crystal	symmetry	system	measured	functional	remark	result
orthorhombic Mg₆SiGe₂(001)	Immm, no. 71	slab thickness = 20.2 Å	-	DFT (r2SCAN)	-	calculated smallest valence-to-conduction band gap at the same k-point 0.623 eV
orthorhombic GaN	Cmc2₁, no. 36	N-site C, +1.5% (112̄0) epitaxial strain, dopant fraction 1/16	-	DFT-PBEsol	doubtful	total magnetization of the cell 0.082 μ_B; maximum site-projected spin moment 0.009 μ_B
rock-salt MnO	Fm3̄m, no. 225	-	-	DFT-PBE	not the ground state	net magnetic moment μ 2.4 Bohr magnetons per atom
TiMo6	C2/m	(100) surface, 8.9 Å film	-	DFT-PBEsol	-	avg. NN distance rNN 2.551 angstrom; slab thickness between the outermost nuclei 7.234 angstrom; shortest nearest-neighbor distance 2.475 angstrom
CdMnSeTe	R3m	(11-20) surface, 4.4 Å film	-	DFT-PBE	not the ground state	E_vac − E_CBM 3.8 eV
monoclinic HfTiSe₂Te₂	Pm, no. 6	nanosheet, 2-layer	-	DFT (LDA)	-	D(E) averaged from about 0.2 eV below to about 0.2 eV above EF 0.335 states/eV per atom
Hf2ZrVN4	Cmmm	-	-	MACE-MPA-0 (machine-learned potential)	-	mean atomic volume 11 Å^3/atom
rhombohedral TaMo₂N₃	R32, no. 155	-	-	DFT-PBEsol	-	vL (polycrystal) 7.552 km s⁻¹; vt (polycrystal) 4.259 km s⁻¹; ΘD (elastic) 651.0 K
alpha-SnSe	-	nanosheet, 3-layer	-	rev-vdW-DF2	doubtful	hole effective mass mh* harmonically averaged over directions 0.214 m0
trigonal In₂BAs₃(112̄0)	P3m1, no. 156	slab thickness = 8.0 Å	-	MACE-MPA-0 (machine-learned potential)	-	γ_surf 0.1 J/m²
β-Ga2O3	C2/m	(100) surface, 12.1 Å film	-	DFT-PBE	-	valence band maximum below the vacuum level 7.0 eV
tetragonal Hf₂GeSiO₈	I4̄, no. 82	-	-	r2SCAN+rVV10	doubtful	hole effective mass mh* harmonically averaged over directions 1.464 m0
triclinic Si₉Ge₃N₁₆	P1, no. 1	N-site C (site 3 of 16), substitution level 1/16	-	DFT-PBE	-	total magnetization of the cell 1 μ_B; maximum site-projected spin moment 0.551 μ_B
tetragonal Nb₂SiC(110)	P4/mmm, no. 123	slab thickness = 7.3 Å	-	DFT-PBE	-	D(E) averaged from about 0.2 eV below to about 0.2 eV above EF 0.624 states/eV per atom
SnGeSi	P3m1	Bi substituting for Sn (next to 4 Si), 1 in 8	-	DFT (r2SCAN)	-	D(E) averaged from about 0.4 eV below to about 0.4 eV above EF 0.190 states/eV per atom
gamma-Nb₄N₃(100)	-	slab thickness = 10.9 Å	-	DFT-PBEsol	-	work function φ 3.3 eV
hexagonal W₃MoS₈	P6̄m2, no. 187	neutral Mo-on-W antisite (site 2 of 2), supercell of 48 atoms	Mo0.25W0.75S2 (alloy, P63/mmc): optical gap = 1.9 eV (1 layer, reflectance contrast at room temperature)	GFN1-xTB (tight binding)	doubtful: it relaxed to a cell whose proportions differ from the given one's by over 8%	calculated maximum bandgap in the neighbourhood of the Fermi energy 0.925 eV; calculated highest occupied to lowest unoccupied eigenvalue gap 0.925 eV
wolframite-type ZnWO₄(001)	-	slab thickness = 12.3 Å	-	DFT (r2SCAN)	-	valence band maximum below the vacuum level 8.0 eV
rhombohedral ZrNbC₂(112̄0)	R3̄m, no. 166	slab thickness = 9.6 Å	-	DFT (r2SCAN)	-	avg. NN distance rNN 2.165 angstrom; slab thickness between the outermost nuclei 8.021 angstrom; shortest nearest-neighbor distance 2.067 angstrom
cubic Mo₆PtAl	Pm3̄, no. 200	Pt-site Ga, substitution level 1/4	-	DFT-PBEsol	-	substitution energy 0.2 eV
demicheleite-(Cl) (BiSCl)	-	neutral Cl-on-S antisite, supercell of 24 atoms	-	r2SCAN+D3(BJ)	-	mean outward relaxation of the nearest neighbours around the defect 0.166 angstrom; largest displacement of a host atom 0.382 angstrom
In₂Sn	-	(001)-oriented slab, t_film ≈ 7 Å, surface ∥ parent {110}_tet	-	RPBE	-	calculated energy band gap 0.0 eV
triclinic Hf₂S₂TeSe	P1̄, no. 2	-	-	SCAN	doubtful: it includes the strain energy of another functional's geometry	mixing energy relative to HfSSe and HfSTe in the C2/m structure 4.149 meV per atom
rutile SnO₂(001)	P4₂/mnm, no. 136	slab thickness = 4.8 Å	SnO2 (P42/mnm): electron affinity = 4.8 eV	DFT (r2SCAN)	-	E_vac − E_CBM 5.6 eV
Ag	-	neutral C in an interstitial position, supercell size: 27 atoms, reference: pure elements	-	PET-OMAD-S (machine-learned potential)	-	energy of formation 4.1 eV
B3 MgO(110)	-	slab thickness = 21.2 Å	MgO (Fm-3m): mean surface energy = 1 J/m² (298 K, in vacuum)	DFT (r2SCAN)	-	γ_surf 1.5 J/m²
rhombohedral AsP(112̄0)	R3m, no. 160	slab thickness = 5.4 Å	-	revTPSS	-	valence band maximum below the vacuum level 5.0 eV
1T-TiSSe	P3m1, no. 156	nanosheet, thickness 1 layer	-	DFT (LDA)	-	enthalpy of formation -1.3 eV per atom
Cd3S2Se	Cm	Bi substituting for Se (site 1 of 2), 16.7% Bi	-	DFT-PBEsol	-	a 15.65 angstrom; b lattice parameter 4.114 angstrom; cell length c 10.12 angstrom; mean distance between the dopant and its 4 nearest neighbours 2.800 angstrom; change in average atomic volume 1.220 %
rhombohedral HfZrV₂H₈	R3̄m, no. 166	-	-	DFT (LDA)	doubtful: it includes the strain energy of another functional's geometry	mixing energy relative to ZrVH₄ and HfVH₄ in the R3̄m structure 0.111 meV per atom
NiSi	-	(001) film, about 8 Å thick	-	DFT-PBE	-	work function φ 4.5 eV
tetragonal CaMnCoP₂(100)	I4̄m2, no. 119	slab thickness = 3.8 Å	-	rev-vdW-DF2	doubtful	D(E) averaged from about 0.2 eV below to about 0.2 eV above EF 1.233 states/eV per atom